Within TM, Sr2ScAlO6 (Fm-3m, cubic) (in the unit cell of Sr2TiAlO6) is found to have a DOS within ~0.2 eV of E$_F$ of 0.748 states/eV per atom.

Within PBEsol, orthorhombic LuSc$_2$InN$_4$ (Pmmm) is found to have a CBM effective mass of 0.27 mₑ.

VW2 (I4/mmm) was studied in MACE-MPA-0 (machine-learned potential) (remark: without LO-TO splitting), where its highest Γ-point phonon frequency equals 282 cm⁻¹.

Within SG4, Ca2AsPS6 (R3) is found to have an average electronic part of the relative permittivity of 4.756, a polarization-averaged long-wavelength refractive index of 2.181 and a birefringence (n$_e$ − n$_o$) of -0.315.

tetragonal BaCaBiF (P4/nmm) was studied in SevenNet-l3i5+D3(BJ) (machine-learned potential), where its formation enthalpy equals -1.9 eV/atom.

Within LDA, orthorhombic Ta$_2$NbVS$_8$ (Pmm2) is found to have a DOS within ~0.4 eV of E$_F$ of 0.669 states/eV per atom and a largest on-site spin moment of 0.594 Bohr magnetons.

cubic In$_4$Sn$_4$Bi$_3$Sb (P$\bar{4}$3m) was studied in r²SCAN, where its volume equals 33 Å^3/atom.

ZnInAsTe (R3m) was studied in PBEsol, where its VRH shear modulus G equals 24.56 GPa, its E$_{Hill}$ equals 63.83 GPa, its C$_{11}$ equals 92.57 GPa, its C$_{12}$ equals 36.78 GPa and its C$_{13}$ equals 30.54 GPa.

L21 HfRu$_2$Sn was studied in WC, where its computed energy gap equals 0.0 eV.

Within PBEsol, Sc2Zr2Ag (I4/mmm) is found to have a lowest q = 0 optical phonon frequency ν$_{opt}$ (minus sign if imaginary) of 79.92 cm⁻¹, a phonon contribution to the basal-plane electrical resistivity at room temperature of 54.01 μΩ-cm, a phonon contribution to the c-axis resistivity at room temperature of 79.91 μΩ-cm, an e-ph coupling constant of 0.891 and an electron mean free path at room temperature of 2.463 nm.

Within r²SCAN+SOC, tetragonal YRu$_2$GeAs (I4mm) is found to have a volume of 17 Å^3/atom.

MgHg3Te4 (P-43m) was studied in PBEsol, where its VRH shear modulus G equals 12.68 GPa, its E$_{Hill}$ equals 34.42 GPa, its maximum phonon frequency at Γ (simulation cell) equals 241.0 cm⁻¹, its ΔH$_{mix}$ relative to HgTe (F$\bar{4}$3m) and MgTe (F$\bar{4}$3m) equals 12.39 meV per atom, its isotropic Poisson ratio (VRH) equals 0.357 and its longitudinal sound speed in the polycrystalline material equals 2.887 km s⁻¹.

Within HSE06, tetragonal CaLaRu$_2$Sn$_2$ (P4mm) (ε$_{biax}$ = +4.5% in the (001) plane, all other strains zero) (remark: without LO-TO splitting) is found to have a highest Γ-point phonon frequency of 187 cm⁻¹.

trigonal Ni$_2$Pt (P$\bar{3}$m1) was studied in PBEsol+DMFT, where its largest local d moment surviving at long times in the paramagnet equals 0.462 Bohr magnetons, its max. d-shell μ$_{inst}$ equals 1.062 Bohr magnetons and its mass enhancement factor equals 2.463.

moganite (SiO$_2$) ((100) in-plane biaxial strain of +1.5%) was studied in r²SCAN+rVV10, where its volume equals 12 Å^3/atom. In the lab, unstrained SiO2 (C2/c) shows a volume of 12.67 Å³/atom (298 K, diffraction).

tetragonal ordered Sc$_{0.75}$In$_{0.25}$N (I4/mmm) (uniaxial strain ε = -2% along [001]) was studied in HSE06, where its computed lowest direct band-gap energy E$_{dir}$ equals 1.781 eV.